r²SCAN+U gives the (110) surface of NaBi2FeO6 (space group P21) a surface energy of 0.74 J/m2.
r2SCAN predicts that the (11-20) surface of Mn2Pd4AlSn (space group R-3m) has a surface energy of 1.25 J/m2.
r²SCAN+rVV10 gives the rhodium indium lead sulfide Rh<sub>3</sub>InPbS<sub>2</sub> (space group No. 166) a net moment of 0.00 μB/atom.
AMSET without the carriers' screening of phonons (r²SCAN's bands fitted to HSE06's, with spin-orbit coupling) gives the sodium indium sulfide NaInS<sub>2</sub> (space group No. 166) a mobility of electrons at 600 K by AMSET of 16 cm²/(V s), a peak power factor with electrons at 600 K by AMSET of 7.4 μW/(cm K²), a Seebeck coefficient with 10¹⁹ electrons per cm³ at 600 K by AMSET of -360 μV/K, a peak figure of merit with electrons at 600 K for an assumed lattice of 0.33, a mobility of electrons at 600 K by AMSET along the second-best axis of 18 cm²/(V s) and a rate at which polar phonons scatter electrons in the pure crystal at 600 K of 254.9 per ps.
Boltzmann equation in r²SCAN gives the silver tantalum tungsten oxide AgTaWO<sub>6</sub> (space group No. 146) a share of the lattice thermal conductivity that is tunnelling between modes at 300 K by the Boltzmann equation in r2SCAN of 11.16 %, a ratio of the best direction's lattice thermal conductivity to the worst's at 300 K by the Boltzmann equation in r2SCAN of 1.01, a lattice thermal conductivity in r2SCAN at 300 K in the worst direction of 4.60 W/(m K), a mean width of the phonons, as a share of their frequency, at 300 K by the Boltzmann equation in r2SCAN of 2.95 % and a mean lattice thermal conductivity at 300 K by the Boltzmann equation in r2SCAN of 4.64 W/(m K).
r²SCAN+U predicts that MnFeGaO4 (space group Imma) has a largest atomic moment of 3.99 μB, a magnetisation of 0.00 T and a lead of parallel spins over the best other order of -120 meV per magnetic atom. When MnFeGaO4 (spinel, Fd-3m) is measured, the saturation moment per atom is 0.119 μB (quenched).
r2SCAN predicts that La4BiSe3 (space group Pmmm) has a phonon-limited resistivity at 300 K along the best direction of 31.22 μΩ cm.
HSE06 predicts that zinc silicate-III has a net moment of 0.00 μB/atom.
HSE06 predicts that the sodium tantalum oxide NaTa<sub>3</sub>O<sub>8</sub> (space group No. 14) has a calculated least direct gap of 5.28 eV.
r2SCAN predicts that Nb2MoOs (space group F-43m) has a net moment of 0.00 μB/atom.
Meep, on r²SCAN with the gap of HSE06 predicts that Br6 Gd1 Rb3 (space group #15) (gap: HSE06, wavelength: 193, period: 100, width: 30, height: 150) has a wire-grid extinction ratio at 193 nm of 1.5 dB and a wire-grid transmittance at 193 nm of 88 %.
HSE06 gives LiBiSiO<sub>4</sub> (space group No. 62) an energy of formation of -2.14 eV/atom.
r²SCAN+U predicts that the manganese iron tungsten oxide Mn<sub>2</sub>FeWO<sub>6</sub> (space group No. 1) has a largest atomic moment of 4.17 μB, a magnetisation of 0.00 T and a lead of parallel spins over the best other order of -27 meV per magnetic atom.
r²SCAN+rVV10 gives the (0001) surface of BaCu2SnS4 (space group P3121) an ionization energy of 3.47 eV.
DD-r²SCANH with spin-orbit coupling gives Ga<sub>2</sub>GeTe (space group No. 122) an excess of the least direct gap over the band gap by DD-r2SCANH of 0.00 eV.
r2SCAN predicts that Ga<sub>2</sub>Si<sub>2</sub>O<sub>7</sub> (space group No. 14) has an energy of formation of -2.55 eV/atom.
HSE06 gives Mg<sub>2</sub>ZnBN<sub>3</sub> (space group No. 194) a lattice thermal conductivity in its best direction at 300 K by the Boltzmann equation in HSE06 of 40.26 W/(m K).
strained cells' stresses (r²SCAN+D4) gives As<sub>2</sub>Te<sub>2</sub>Se (space group No. 166) (temperature: 900, carriers: electrons, doping: 19) a longitudinal modulus, as AMSET was given it of 62 GPa.
r²SCAN+U with the gap of HSE06, with independent particles predicts that the tin vanadium oxide SnVO<sub>4</sub> (space group No. 65) has a film's extinction coefficient k at 248 nm of 0.83 and a film's refractive index n at 248 nm of 2.62.
r2SCAN predicts that ordered Hf<sub>0.25</sub>Ti<sub>0.75</sub>N (space group No. 221) has a bulk modulus of 291 GPa.
r²SCAN+U gives the nickel iron palladium oxide Ni<sub>2</sub>FePdO<sub>6</sub> (space group No. 146) an energy of formation of -1.06 eV/atom.
r2SCAN predicts that cotunnite HfO2 (space group Pnma) has a shear modulus of 104 GPa and a Young's modulus of 275 GPa. In experiments on HfO2 (P21/c), the shear modulus is 109.2 GPa (powder, sonic resonance at room temperature). In experiments on HfO2 (monoclinic, P21/c), the Young's modulus is 240 GPa (298 K).
r2SCAN gives YIrAl (space group P-62m) a volume of 19.1 Å³/atom.
r²SCANh, of the electrons alone, at long wavelengths gives W<sub>2</sub>As<sub>2</sub>O<sub>9</sub> (space group No. 64) a birefringence of 0.215 and a refractive index of 2.131.
r2SCAN gives the copper nickel oxide CuNi<sub>3</sub>O<sub>6</sub> (space group No. 2) an energy of formation of -0.95 eV/atom.
r2SCAN predicts that the lithium cadmium indium selenide LiCd<sub>2</sub>InSe<sub>4</sub> (space group No. 8) has a density of 4.98 g/cm³, an energy above competing phases of 17 meV/atom and a cohesive energy of 2.92 eV/atom.
r2SCAN gives C15 KBi<sub>2</sub> a volume of 36.0 Å³/atom.
r²SCAN+rVV10 gives Sc<sub>3</sub>Pt<sub>2</sub> intermetallic (space group No. 164) a density of 8.68 g/cm³, an energy above competing phases of 8 meV/atom, a cohesive energy of 6.10 eV/atom and a states at Fermi level of 0.49 per eV per atom.
r2SCAN gives a (111)-oriented surface of Ca<sub>5</sub>Rh<sub>2</sub> intermetallic (space group No. 15) a work function of 2.66 eV.
r²SCAN+rVV10 predicts that the As<sub>2</sub>OS<sub>2</sub>(101) surface (space group No. 129) (remark: perhaps lowered by a distortion) has a surface energy of 0.19 J/m2.
G₀W₀@r²SCAN gives the titanium tin oxide TiSn<sub>2</sub>O<sub>4</sub> (space group No. 135) an electrons' onset of fast impact ionisation by G0W0 of 5.54 eV, a calculated band gap by G0W0, as the ionisation rates use it of 2.41 eV, a holes' onset of fast impact ionisation by G0W0 of 6.0 eV and a lifetime of electrons 15 eV above the conduction bottom by G0W0 of 0.70 fs. In experiments on it, the band gap is 1.5 eV (powder, surface photovoltage spectroscopy).
r2SCAN predicts that La<sub>3</sub>Zn<sub>3</sub>Ga<sub>2</sub> intermetallic (space group No. 63) has a volume of 23.7 Å³/atom.